{"formula": "orthorhombic CrO₄Ru", "sg": "No. 65", "case": "(100) surface, thickness t = 12.6 Å", "xc": "PBEsol", "remark": "doubtful", "magnetization M [Bohr magnetons per atom]": 0.2}
{"formula": "triclinic Au₂Sb₅Se₆Si", "sg": "No. 1", "case": "pair arrangement: intermediate", "xc": "HSE06", "remark": "doubtful: it includes the strain energy of another functional's geometry", "defect pairing energy (negative when pairing is favourable) [eV]": 0.104}
{"formula": "hexagonal N₄NbW₂Zr", "sg": "No. 187", "case": "Vac(N)× center (next to 3 W and 3 Zr), 32 atoms per supercell", "xc": "HSE06", "DOS near EF (about ±0.4 eV) [states/eV per atom]": 0.251}
{"formula": "PtS2Cl2", "sg": "C2/m", "case": "sheet, 1 layer", "xc": "evGW0@r2SCAN", "theoretical minimum direct band gap [eV]": 2.345}
{"formula": "hexagonal CNbSnTi", "sg": "No. 187", "case": "Ga(Sn) center (next to 6 Nb and 6 Sn), sublattice concentration 1/8", "xc": "TPSS", "remark": "doubtful: it includes the strain energy of another functional's geometry", "ΔE_sub [eV]": -0.5}
{"formula": "perovskite AlCTi₃", "case": "Pb(Al) center, sublattice concentration 1/8", "xc": "HSE03", "DOS near EF (about ±0.4 eV) [states/eV per atom]": 0.531}
{"formula": "SnTi₃", "case": "film, in (110) orientation,, approximately 10 Å thick, with Si on the outermost Sn sites", "xc": "PBEsol+DMFT", "maximum dynamically screened moment of a d shell in the paramagnetic state [μ_B]": 0.407, "largest instantaneous d-electron local moment [μ_B]": 1.720, "quasiparticle mass enhancement": 1.291}
{"formula": "triclinic CrI₃Rb", "sg": "No. 2", "case": "Vac(Rb)× center, 30-atom supercell, elemental reference states", "xc": "PET-OMat-S (machine-learned potential)", "formation energy [eV]": 2.1}
{"formula": "B4PAs2Sb", "sg": "Cm", "xc": "GFN1-xTB (tight binding)", "theoretical largest gap near EF [eV]": 1.069, "theoretical HOMO-LUMO gap [eV]": 1.069}
{"formula": "monoclinic Cu₆InZn₆", "sg": "No. 12", "case": "In(Cu)× center (site 2 of 2), 26-atom supercell, elemental reference states", "xc": "LDA", "remark": "doubtful: it includes the strain energy of another functional's geometry", "formation energy [eV]": 1.1}
{"formula": "kesterite Cu2ZnSnSe4", "sg": "I-4", "case": "Rh substituting for Cu (site 2 of 2), 1 in 10", "xc": "HSE06", "remark": "doubtful: this method may have relaxed the cell to another structure than the given one", "theoretical largest gap near EF [eV]": 0.623, "theoretical HOMO-LUMO gap [eV]": 0.623, "measured": "undoped Cu2ZnSnSe4 (tetragonal (kesterite or stannite), I-4): band gap 0.93 eV (300 K, spectroscopic ellipsometry)"}
{"formula": "CsCl-type AlIr", "case": "Pt(Ir) center, sublattice concentration 1/16", "xc": "PBEsol", "ΔE_sub [eV]": 0.4}
{"formula": "hexagonal BiFrZn", "sg": "No. 187", "case": "(112̄0) surface, thickness t = 4.7 Å", "xc": "HSE06", "remark": "doubtful: it includes the strain energy of another functional's geometry", "E_surf [J/m²]": 0.2}
{"formula": "cubic GeTa", "sg": "No. 198", "case": "(001) surface, thickness t = 7.6 Å", "xc": "r2SCAN+SOC", "remark": "doubtful: it includes the strain energy of another functional's geometry", "E_surf [J/m²]": 2.0}
{"formula": "cubic CoTi", "sg": "No. 221", "case": "Al(Co) center, sublattice concentration 1/16", "xc": "PBEsol", "unit-cell parameter a [angstrom]": 2.954, "average of the 8 shortest interatomic distances from the doping site [angstrom]": 2.638, "relative change in volume per atom [%]": 1.436}
{"formula": "cubic AlCoCuIr", "sg": "No. 216", "case": "(110) surface, thickness t = 4.1 Å", "xc": "HSE03", "magnetization M [Bohr magnetons per atom]": 0.5}